1. Ga4S4TeSe (Imm2): PET-OMAD-S+D3(BJ) (machine-learned potential) mean lattice thermal conductivity at 300 K 1.920 W/(m K), mean lattice thermal conductivity at 300 K with a single isotope of each element 1.941 W/(m K)
2. tetragonal ScInN$_{2}$ (P$\bar{4}$m2): PBEsol elastic constant C13 122.9 GPa, elastic constant C33 165.9 GPa, elastic constant C44 60.87 GPa, Poisson's ratio (Hill average) 0.359, longitudinal speed of sound in a polycrystal 6.155 km/s, transverse speed of sound in a polycrystal 2.887 km/s
3. triclinic MgCdSn$_{2}$P$_{2}$As$_{2}$ (P1), +1.5% axial strain in the [100] direction: PET-OMat-S (machine-learned potential) lowest optical phonon at the zone centre (negative if imaginary) 58.18 cm⁻¹
4. tetragonal YZrZn$_{2}$ (P4/mmm): r2SCAN volume 20.3 Å³ per atom
5. tetragonal AgIr$_{2}$CuAl$_{4}$ (P4mm): PBEsol resistivity at 300 K 14.5 μΩ cm
6. tetragonal NaMgSbO$_{4}$ (I$\bar{4}$), at 20 GPa: HSE06 computed smallest direct gap 3.784 eV
7. orthorhombic TiGeSi (F222): LAK formation energy -0.31 eV per atom
8. orthorhombic MgZr$_{3}$Pt$_{2}$AuAl$_{2}$ (Amm2): PBEsol formation energy -0.82 eV per atom
9. monoclinic Ti$_{6}$NbMoGe$_{4}$ (C2/m): r2SCAN lowest optical phonon at the zone centre (negative if imaginary) 98.14 cm⁻¹
10. LiZrIrSn (F-43m): PET-OMat-S (machine-learned potential) formation energy -0.77 eV per atom
11. rutile vanadium(IV) oxide, [110] axis strained by +2%, remaining dimensions unchanged: PBEsol net magnetic moment 0.33 μB per atom
12. TaRh2 (Cmmm), +0.8% biaxial strain in the (001) plane: HSEsol+SOC density of states within about 0.2 eV of the Fermi level 0.301 states/eV per atom, energy relative to the unstrained cell 2.586 meV/atom, mean in-plane stress, positive in tension 3.556 GPa
13. orthorhombic LaYIn$_{2}$O$_{6}$ (Pmn2$_{1}$): r2SCAN+D3(BJ)-ATM mean electron effective mass 0.42 electron masses
14. rhombohedral Cu$_{3}$VS$_{3}$Se (R3m): r2SCAN+SOC volume 20.0 Å³ per atom
15. CsYS2 (P63/mmc): SevenNet-l3i5 (machine-learned potential) (remark: without LO-TO splitting) highest zone-center phonon frequency 275 cm⁻¹
16. monoclinic bismuth triselenide (P2$_{1}$/m), -1.5% (100) biaxial strain: PET-MAD-S 1.6 (machine-learned potential) volume 31.4 Å³ per atom [lab value: unstrained Bi2Se3 (R-3m): volume 28.38 Å³/atom (diffraction)]
17. trigonal NaSrTlCl$_{6}$ (P312): r2SCAN (remark: without LO-TO splitting) highest zone-center phonon frequency 238 cm⁻¹
18. SrAl2C2 (P-3m1): LDA bulk modulus 129 GPa
19. tetragonal BaZn$_{2}$GaSn (I4mm): LDA density of states within about 0.2 eV of the Fermi level 0.341 states/eV per atom
20. Na2TiF6 (P-31m): r2SCAN+D3(BJ)-ATM highest zone-centre vibration of the computed cell 608.0 cm⁻¹
21. rhombohedral barium metastannate (R$\bar{3}$c): PBEsol (remark: without LO-TO splitting) highest zone-center phonon frequency 740 cm⁻¹ [lab value: BaSnO3 (cubic perovskite, Pm-3m): highest zone-centre phonon 723 cm⁻¹ (single crystal, LO3 mode, flux-grown, far-IR spectroscopy)]
22. Mo3RuCN3 (Pm): PBEsol density of states within about 0.2 eV of the Fermi level 0.387 states/eV per atom
23. hexagonal Ti$_{3}$Ir$_{2}$PtAl$_{3}$ (P$\bar{6}$2m): HSE06 density of states within about 0.2 eV of the Fermi level 0.146 states/eV per atom, shear modulus (Hill average) 99.56 GPa, Young's modulus (Hill average) 255.2 GPa, elastic constant C11 343.4 GPa, elastic constant C12 150.1 GPa, elastic constant C13 126.5 GPa
24. SrPbLaTaO6 (Cm), on the lattice of BaSrLaTaO6: r2SCAN computed band gap 3.49 eV
25. Cu2CdSiSe2Te2 (C2): MACE-MPA-0 (machine-learned potential) formation energy -0.29 eV per atom
26. chalcopyrite lithium selenogallate: HSE06 hole mass (harmonic mean over directions) 0.471 m_e, shear modulus (Hill average) 19.77 GPa, Young's modulus (Hill average) 50.80 GPa, elastic constant C11 56.89 GPa, elastic constant C12 24.65 GPa, elastic constant C13 33.86 GPa
27. tetragonal Cu$_{2}$NiPt (P4/mmm): r2SCAN mean Fermi velocity 2.722 10⁵ m/s
28. tetragonal WMo$_{2}$ (P4/mmm): rMS-RPBEl volume 15.7 Å³ per atom
29. tetragonal VIr$_{2}$Rh (P4/mmm), +1% (110) biaxial strain: PET-OMAD-S (machine-learned potential) volume 13.7 Å³ per atom
30. hexagonal elemental nitrogen (P6$_{3}$/mmc), at 1.5 GPa: rev-vdW-DF2 computed smallest direct gap 6.407 eV [lab value: N2 (Pa-3): optical gap 8.5 eV (film, 6 K, VUV absorption)]
31. trigonal ScInW$_{2}$O$_{8}$ (P$\bar{3}$m1): PBEsol elastic constant C33 37.30 GPa, elastic constant C44 12.40 GPa, Poisson's ratio (Hill average) 0.297, longitudinal speed of sound in a polycrystal 3.440 km/s, transverse speed of sound in a polycrystal 1.847 km/s, elastic Debye temperature 235.2 K
32. rhombohedral Ba$_{2}$CuO$_{2}$F (R$\bar{3}$m): r2SCAN (remark: without LO-TO splitting) highest zone-center phonon frequency 641 cm⁻¹